Simulation summary

Within GFN1-xTB (tight binding), Ag2PbBr4 in C2/m (-0.75% biaxial strain in the (010) plane) (remark: doubtful: it relaxed to a cell whose proportions differ from the given one's by over 8%; without LO-TO splitting) is found to have a highest-frequency Γ mode without LO–TO splitting of 177 cm-1.
Within DFT-PBEsol, α-TeO2 in P41212 (-3% biaxial strain in the (110) plane, other dimensions held) (remark: without LO-TO splitting) is found to have a highest-frequency Γ mode without LO–TO splitting of 721 cm-1. In the lab, TeO2 (P41212) shows a highest zone-centre phonon of 786 cm⁻¹ (at 85 K, by Raman scattering, on a single crystal).
Cd3N in P-6m2 was studied in DFT-PBEsol (remark: without LO-TO splitting), where its highest-frequency Γ mode without LO–TO splitting equals 345 cm-1.
Within hybrid DFT (HSE06), rhombohedral CdZn4Se2Te3 in R3m (remark: without LO-TO splitting) is found to have a highest-frequency Γ mode without LO–TO splitting of 223 cm-1.